DFT results

- K2Ca(SO4)2·H2O (P21/m): HSE06 calculated band gap 7.45 eV
- HfRuSb (F-43m): r2SCAN calculated band gap 0.00 eV
- CuCs₂Cl₇ (I4/mmm, tetragonal): r2SCAN+rVV10 calculated band gap 0.94 eV
- HgPbAg₂Cl₆ (R3, rhombohedral): HSE06 calculated band gap 3.00 eV
- MoTeO₆ (Pc, monoclinic): r2SCAN calculated band gap 2.12 eV
- NaCdO₂H (Cmcm, orthorhombic): an optimally tuned hybrid with spin-orbit coupling calculated band gap 2.27 eV
- K₂P₂O₅ (P1̄, triclinic): HSE06 calculated band gap 6.93 eV
- WAlBeN₃ (P3m1, trigonal): HSE06 calculated band gap 1.65 eV
- ZnBa₂O₂Br₂ (C2/m, monoclinic): an optimally tuned hybrid with spin-orbit coupling calculated band gap 6.11 eV
- Te₃Cl₂ (P2₁/c, monoclinic): r2SCAN+D4 calculated band gap 1.55 eV [experiment: optical gap = 1.3 eV (powder, diffuse reflectance)]
- double perovskite YNaCs₂Br₆: HSE06 calculated band gap 5.45 eV
- SbF₃ (P6₃, hexagonal): HSE06 calculated band gap 5.74 eV [experiment: SbF3 (Ama2): optical gap = 4.3 eV (UV-vis-NIR absorption edge)]
- TaLiOF₄ (P1, triclinic): GW (G₀W₀@r2SCAN) calculated band gap 7.70 eV
- α-ZrI₂ (P2₁/m, monoclinic): r2SCAN+rVV10 calculated band gap 0.28 eV [experiment: band gap = 0.1 eV (α (β-MoTe2 type), approximate, electrical)]
- LiSi₆As₃ (Cmc2₁, orthorhombic): r2SCAN calculated band gap 0.91 eV
- Ta₂PtSe₆ (C2/m, monoclinic): r2SCAN+D4 calculated band gap 0.00 eV